Calculated properties

AM05 gives Co2Pt2PdNi (P4mm) a net magnetization of 0.94 Bohr magnetons per atom.

OFR2 predicts that Sr2PdLi (#123) has a ΔEf of -0.24 eV/atom.

DFT-PBEsol predicts that Nb2MoPt (#123) has a density of states within about 0.2 eV of the Fermi energy of 0.891 states/eV per atom and an average band velocity magnitude at EF of 3.971 10⁵ m/s.

evGW0@PBEsol predicts that SnSe2 (#14) has a calculated smallest direct gap of 2.622 eV. When SnSe2 (CdI2 type, P-3m1) is measured, the smallest direct gap is 1.62 eV (single crystal, 300 K, forbidden direct transitions, optical absorption edge).

DFT-PBEsol gives Ti4Pd4Cu4Ga2AlIn (#121) (in the Zr4Pd4Cu4Ga2AlIn lattice) a density of states within about 0.4 eV of the Fermi energy of 0.540 states/eV per atom.

hybrid DFT (HSE06) predicts that BaMgAg2Nb2O8 (#147) (in the BaMgAg2As2O8 lattice) has a calculated smallest direct gap of 4.651 eV.

DFT-PBEsol gives Na2CrO4 (#148) (+1% biaxial strain parallel to (0001)) a frequency of the lowest Γ-point optical mode (negative values denote imaginary frequencies) of 11.31 cm-1, a mean electronic dielectric constant ε∞ of 2.620, a zero-frequency electronic refractive index (directional average) of 1.619 and a signed birefringence (nε − nω) of 0.001. Experiment gives unstrained Na2CrO4 (Cmcm) a refractive index of 1.765 (powder, at 589 nm, least principal value, grain immersion in white light).

LAK predicts that NaNbS2 (P-6m2) has a V/N of 18.5 Å³ per atom. Experiment gives NaNbS2 (P63/mmc) a volume of 17.81 Å³/atom (diffraction).